Crystal  Space group  System  Functional  Remark  Result  experimental value
Li4SiO4  P-1  N substituting for O (site 2 of 4), 1 in 16  GGA-PBE  -  unit-cell edge length a 5.053 Å; cell length b 5.083 Å; lattice parameter c 7.616 Å; mean distance between the dopant and the closest atom 1.739 Å; volume change per atom 1.119 %  -
monoclinic Hf2W2N5 (010) surface  C2/m  8.5 Å film  GGA-PBEsol  -  DOS within ~0.2 eV of E_F 0.258 states/eV per atom  -
hexagonal Zr10Al3Sb3  P-62m  Ga_Al defect, 1 in 6  MACE-MPA-0 (machine-learned potential)  -  substitution energy E_sub -0.39 eV  -
rutile magnesium difluoride  P4_2/mnm  neutral v_F defect, 24-atom cell, F-rich  SevenNet-l3i5 (machine-learned potential)  -  E_form 7.45 eV  -
tetragonal perovskite strontium hafnium oxide  -  Bi_Sr defect, 1 in 8  GGA-PBE  -  unit-cell edge length a 5.794 Å; lattice parameter c 8.345 Å; average nearest-neighbor distance at the 8-coordinate dopant site 2.834 Å; volume change per atom 0.145 %  -
WMoSTe3  C2/m  sheet, 1 layer  rVV10  -  mean nearest-neighbour (NN) spacing 2.602 Å; vertical distance between the top and bottom atoms 3.817 Å; unit-cell edge length a 3.504 Å; cell length b 6.042 Å  -
Si5C3  P-43m  Mn substituting for Si (next to 4 Si), 1 in 20  PET-OMat-S (machine-learned potential)  -  substitution energy E_sub 2.48 eV  -
rhombohedral YInAl2O6  R3  -  GGA-PBE  -  mass density 5.226 g/cm^3; mean nearest-neighbour (NN) spacing 1.998 Å; unit-cell edge length a 5.315 Å; lattice parameter c 13.78 Å; average nearest-neighbor distance around In (CN = 6) 2.202 Å; average nearest-neighbor distance around Y (CN = 6) 2.289 Å  -
hexagonal CoPd (11-20) surface  P-6m2  7.9 Å film  GGA-PBE  -  total magnetic moment per atom 1.13 μ_B/atom  -
trigonal InGaAsSb (11-20) surface  P3m1  8.6 Å film  PET-OMat-S (machine-learned potential)  -  surface energy per unit area 0.24 J m-2  -
CdI2-type magnesium dibromide  -  2D form, 4 layers  PET-OMAD-S+D3(BJ) (machine-learned potential)  -  cleavage energy E_cl 0.32 J m-2  -
monoclinic antimony orthophosphate  P2_1/m  -  PBE+D3(BJ)  -  mass density 4.428 g/cm^3; mean nearest-neighbour (NN) spacing 1.629 Å; unit-cell edge length a 4.725 Å; cell length b 6.846 Å; lattice parameter c 5.051 Å; lattice angle β of the conventional cell 95.92 °  density 4.45 g/cm³ (X-ray density), a = 5.103, b = 6.772, c = 4.744 Å (monoclinic layered, 300 K, powder XRD, on the paper's own axes)
B4 magnesium selenide (11-20) surface  -  4.2 Å film  HSE06@PBE  -  ionization potential 7.06 eV  -
beta-plumbous oxide  -  2D form, 2 layers  HSEsol  -  calculated E_g (direct) 3.504 eV  bulk PbO (P4/nmm): smallest direct gap 2.84 eV (300 K, optical absorption)
monoclinic Hf4ZrTiN4  Pm  -  DFT-LDA  -  DOS within ~0.4 eV of E_F 0.465 states/eV per atom  -
tetragonal Hg2MgSeTe2 (100) surface  I-4m2  6.9 Å film  PET-OMAD-S (machine-learned potential)  -  surface energy per unit area 0.24 J m-2  -
B2 MgPd  -  -  GGA-PBE  doubtful  Fermi-surface average of v_F 7.900 10⁵ m/s  -
α-MoSi2  I4/mmm  Sb substituting for Si, 1 in 18  GGA-PBE  -  substitution energy E_sub 2.36 eV  -
Ag5Pb2O6  P-31m  Na substituting for Ag (3-fold site), 1 in 10  GGA-PBE  -  DOS within ~0.4 eV of E_F 0.111 states/eV per atom  -
PtIn2  -  thin film exposing the (111) face, about 15 Å thick, with Sn for the outermost In  GGA-PBE  -  work function 4.31 eV  -
trigonal Cd2Zn2S3Se  P3m1  Br_S defect (site 2 of 3), 1 in 12  DFT-LDA  doubtful: it includes the strain energy of another functional's geometry  substitution energy E_sub 1.31 eV  -
tetragonal HfTi2N3 (110) surface  I4/mmm  8.7 Å film  r2SCAN meta-GGA  -  calculated band gap 0.00 eV  -
Pb4C3Ge  P-4m2  neutral C vacancy (site 1 of 2), 32-atom cell  GGA-PBEsol  -  DOS within ~0.4 eV of E_F 0.261 states/eV per atom  -
hexagonal aluminium monoxycarbide (11-20) surface  P-6m2  8.7 Å film  GGA-PBE  -  CBM depth below vacuum 2.88 eV  -